Computed values

YAu [Cmcm]
functional: SCAN+rVV10
average volume per atom: 23.2 Å3/atom
observed: YAu (Pm-3m): volume 22.54 Å³/atom (diffraction)

BaZnCd6 [P4/mmm], +2% biaxial strain in the (110) plane
functional: PET-MAD-S 1.6 (machine-learned potential)
average volume per atom: 26.0 Å3/atom

monoclinic Mg2Ta3O8 [C2/m, No. 12]
functional: GGA-PBEsol
average volume per atom: 11.7 Å3/atom

monoclinic Ge3Si2C [Cm, No. 8], biaxially strained by +2% in the (001) plane
functional: PET-OMat-S (machine-learned potential)
average volume per atom: 18.4 Å3/atom

rhombohedral Pb4ZnS5 [R-3m, No. 166]
functional: r²SCAN
average volume per atom: 24.3 Å3/atom

Ta5Ag3 [C2/m]
functional: GGA-PBEsol
average volume per atom: 17.3 Å3/atom

Mn4Co8Pb3Si [R-3m]
functional: GGA-PBEsol
average volume per atom: 12.9 Å3/atom

monoclinic TiRh2Al5 [Cm, No. 8]
functional: GGA-PBEsol
average volume per atom: 14.7 Å3/atom

tetragonal NaAgGa2Te4 [I-42m, No. 121]
functional: GGA-PBEsol
average volume per atom: 31.5 Å3/atom

Al2GeS [I-42d], at 4 GPa
functional: SCAN0
average volume per atom: 20.5 Å3/atom

rhombohedral NaCdF3 [R3c, No. 161], uniaxially strained by +2% along [11-20]
functional: GGA-PBEsol
average volume per atom: 14.5 Å3/atom

monoclinic CoNi2 [C2/m, No. 12], uniaxially strained by -2% along [010]
functional: MEAM (force field)
average volume per atom: 10.9 Å3/atom

monoclinic SrTeF6 [C2/m, No. 12]
functional: GGA-PBEsol
average volume per atom: 22.6 Å3/atom

PbGeSeO6 [P312], +1.5% uniaxial strain along [0001]
functional: LDA
average volume per atom: 12.6 Å3/atom

tetragonal MoSi2 [P4/mmm, No. 123]
functional: r²SCAN
average volume per atom: 15.8 Å3/atom
observed: MoSi2 (I4/mmm): volume 13.42 Å³/atom (diffraction)

trigonal TeAs2 [P-3m1, No. 164], at 1.5 GPa
functional: r2SCAN+D3(BJ)
average volume per atom: 23.9 Å3/atom

orthorhombic Ti3Ta2NbGe4 [Amm2, No. 38]
functional: GGA-PBEsol
average volume per atom: 15.9 Å3/atom

trigonal BaYCu2Si2 [P-3m1, No. 164]
functional: GGA-PBEsol
average volume per atom: 20.8 Å3/atom

tetragonal Ca2Pd3AgGa4 [P-4m2, No. 115], biaxially strained by +1% in the (001) plane
functional: GGA-PBEsol
average volume per atom: 18.8 Å3/atom

monoclinic Pb2Zr3O8 [C2/m, No. 12]
functional: GGA-PBEsol
average volume per atom: 15.6 Å3/atom

Hf2ZrSn2Se10 [P-3m1], +1% biaxial strain in the (0001) plane
functional: rev-vdW-DF2
average volume per atom: 25.9 Å3/atom

tetragonal Hf2MnRh [P4/mmm, No. 123]
functional: PET-OMat-S (machine-learned potential)
average volume per atom: 16.5 Å3/atom

tetragonal NbZrTi2O8 [P422, No. 89]
functional: SevenNet-l3i5 (machine-learned potential)
average volume per atom: 10.6 Å3/atom

orthorhombic FeCuSi [Cmcm, No. 63], at 4 GPa
functional: GGA-PBEsol
average volume per atom: 10.9 Å3/atom